Crystal; Space group; System; Method; Remark; Result; experiment
nickel tungstate (NiWO4); P2/c; -; DFT (PBEsol); -; max. atomic spin moment ms 1.506 μ_B; ordered moment = 2.25 μB (for Ni, by neutron diffraction, on a single crystal)
MnO2; I4/m; (110) surface, 13.7 Å film; DFT (PBEsol); not the ground state; max. atomic spin moment ms 2.594 μ_B; -
KNiRhCl6; P312; -; r2SCAN meta-GGA; -; max. atomic spin moment ms 1.566 μ_B; -
SrRuPb2O6(001) slab; P2_1/c; 4.1 Å film; DFT (PBEsol); -; max. atomic spin moment ms 0.000 μ_B; -
CuTl2PbN6O12; Fmmm; -; DFT (PBEsol); -; max. atomic spin moment ms 0.448 μ_B; -
hexagonal holmium oxide; -; -; HISS; not the ground state; max. atomic spin moment ms 3.938 μ_B; -
manganese sulfide (MnS); I-4m2; -; r2SCAN meta-GGA; -; max. atomic spin moment ms 4.267 μ_B; MnS (α, Fm-3m): ordered moment = 5 μB (for Mn, low temperature, neutron diffraction)
Nb2Mn3Ge; P6_3/mmc; -; HSE06 hybrid DFT; -; max. atomic spin moment ms 3.921 μ_B; -
TiMo2CrN4; Cm; -; HSE12; -; max. atomic spin moment ms 2.529 μ_B; -
TiVCoAl(110) slab; F-43m; 8.4 Å film; r2SCAN meta-GGA; doubtful; max. atomic spin moment ms 2.341 μ_B; -
CrAl(010) slab; Pnma; 4.1 Å film; MGGAC; doubtful; max. atomic spin moment ms 3.247 μ_B; -
MgMnTeSe; Pmm2; -; DFT-LDA; -; "max. atomic spin moment ms 4.080 μ_B; formation energy referenced to the P-4m2 phases of MgMnTe2 and MgMnSe2 12.49 meV/atom"; -